1. cubic cadmium selenide in F-43m, (110) in-plane biaxial strain of -3%: LDA volume 26.8 Å³/atom [lab value: unstrained CdSe (P63mc): volume 28.05 Å³/atom (diffraction)]
2. Ag2CuAl in P4mm: PBEsol resistivity at 300 K 5.7 μΩ cm
3. CaMg3Se4 in Cm: PBEsol transverse speed of sound in a polycrystal 1.524 km/s, elastic Debye temperature 169.3 K
4. Ba2ErPO6 in Fm-3m: PBEsol density of states within about 0.2 eV of the Fermi level 0.906 states/eV per atom, spin polarisation near the Fermi level -100 %, largest spin moment on one atom 2.809 μB
5. Co5Al4Ge in P4/mmm: BEEF-vdW computed band gap 0.00 eV
6. double perovskite LiLa2RuO6: SevenNet-l3i5 (machine-learned potential) (remark: not the ground state) volume 12.7 Å³/atom [lab value: volume 12.20 Å³/atom (diffraction)]
7. Mg3ZnAg2 in P4/mmm: PET-MAD-S 1.6 (machine-learned potential) elastic constant C44 56.47 GPa, Poisson's ratio (Hill average) 0.291
8. CuMn2InS4 in I-42m, lattice fixed to that of CuMn2InSe4: HSE06 magnetic moment 0.00 μB/atom
9. Mg2NiN2 in C2/m, biaxially strained by +3% in the (001) plane, cell otherwise fixed: r2SCAN mean distance to the nearest neighbour 1.950 Å, shortest distance from Ni to its first shell of neighbours 1.799 Å, longest distance from Ni to its first shell of neighbours 1.906 Å
10. ScLiGa2 in R-3m: PBEsol resistivity at 300 K 30.6 μΩ cm
11. NbZn6Sn in P4/mmm, on the lattice of NbPd6Sn: rMS-RPBEl density of states within about 0.2 eV of the Fermi level 0.352 states/eV per atom
12. Al2NP in Pmc2_1: PBEsol volume 14.7 Å³/atom